Calculated properties

ZnCdS2 in P-4m2 by PBE0@PBE => theoretical smallest direct gap 3.257 eV
alpha-GaAsO4 in P3121 by RPBE+D3 => theoretical smallest direct gap 3.304 eV
Al2Ga3InP6 in P-4m2 by revPBE => theoretical smallest direct gap 1.525 eV
WSeTe, 2D form, uniaxially strained by +2.25% along a shortest lattice vector, transverse dimensions unchanged by HSE06@PBE => theoretical smallest direct gap 1.817 eV
SnTe2, 2D form by HSEsol => theoretical smallest direct gap 0.704 eV
SnSiC2 in P-4m2 by B3LYP => theoretical smallest direct gap 3.440 eV
CaCsH3 in Pm-3m, biaxially strained by -1% in the (111) plane by r2SCAN+D4 => theoretical smallest direct gap 3.594 eV
Al2YN3 in Cmc2_1, +2% axial strain in the [010] direction by GLLB-SC => theoretical smallest direct gap 4.666 eV
TaNS in P2_1/c by HSE06 => theoretical smallest direct gap 0.643 eV
Li2ClBr in P3m1, biaxially strained by +1% in the (0001) plane by r2SCAN => theoretical smallest direct gap 5.828 eV
W4S7Se in P3m1 by PBE => theoretical smallest direct gap 1.361 eV
YLiTe2 in R3m by HSE06 => theoretical smallest direct gap 2.820 eV
Ta3VO10 in Pm, -1.5% biaxial strain in the (001) plane by PBE+U => theoretical smallest direct gap 1.954 eV
TaYO4 in P-4m2 by GW (G0W0 from PBE) => theoretical smallest direct gap 4.006 eV [measured: TaYO4 (C2/c): optical gap 5.0 eV (single crystal, absorption edge from Tauc plots of polarized transmittance)]
MoW3Se8 in Pmm2 by GW (G0W0 from PBEsol) => theoretical smallest direct gap 1.460 eV
SnK2GeCl6 in P4/mmm by HSE06+D3(BJ) => theoretical smallest direct gap 0.462 eV
BaAg2S2 in P-3m1, -1.5% biaxial strain in the (10-10) plane by PBE => theoretical smallest direct gap 0.980 eV
WN2 in P63/mmc, +2.4% uniaxial strain along [0001] by PBE0@PBE => theoretical smallest direct gap 3.072 eV
In2ScYN4 in Cm by GLLB-SC => theoretical smallest direct gap 2.366 eV
zinc-blende ZnS in F-43m, +2.4% biaxial strain in the (001) plane, other dimensions held by PBE => theoretical smallest direct gap 1.761 eV [measured: unstrained ZnS (zinc blende, F-43m): band gap 3.68 eV (direct, bulk)]
CdZnGeSiO6 in R3, ε = +3% along [0001], all other strain components zero by r2SCAN+rVV10 => theoretical smallest direct gap 3.102 eV
ScSbSe2Te, 2D form, under an in-plane biaxial strain of +1% by LDA => theoretical smallest direct gap 0.625 eV
MoW3O12 in P4, -3% axial strain in the [001] direction by PBE0@PBE => theoretical smallest direct gap 2.670 eV
AlInAs2 in P3m1, +1.2% axial strain in the [0001] direction by HSE06@PBE => theoretical smallest direct gap 1.062 eV
AgCuBr2 in R3m, -1% axial strain in the [0001] direction by GLLB-SC => theoretical smallest direct gap 2.049 eV
AlYN2 in P3m1 by GW (G0W0 from PBEsol) => theoretical smallest direct gap 3.431 eV
GeO2 in I4_1/amd by GW (G0W0 from PBEsol) => theoretical smallest direct gap 5.181 eV [measured: GeO2 (rutile, P42/mnm): band gap 4.68 eV]
tetragonal TiBaO3, ε = +1% along [001], all other strain components zero by vdW-DF-cx => theoretical smallest direct gap 2.240 eV [measured: unstrained TiBaO3 (P4mm): smallest direct gap 3.05 eV (298 K, optical absorption)]
PbSi5C6 in P3m1 by GFN1-xTB (tight binding) => theoretical smallest direct gap 2.501 eV
SnS2O6 in Pa-3, using the SnSe2O6 cell parameters by HSE06@PBE => theoretical smallest direct gap 3.240 eV
BiSbS3, 2D form by HSE06 => theoretical smallest direct gap 1.687 eV
K3CsCl4 in Pm-3m, biaxially strained by +0.8% in the (001) plane by HSE06 => theoretical smallest direct gap 5.756 eV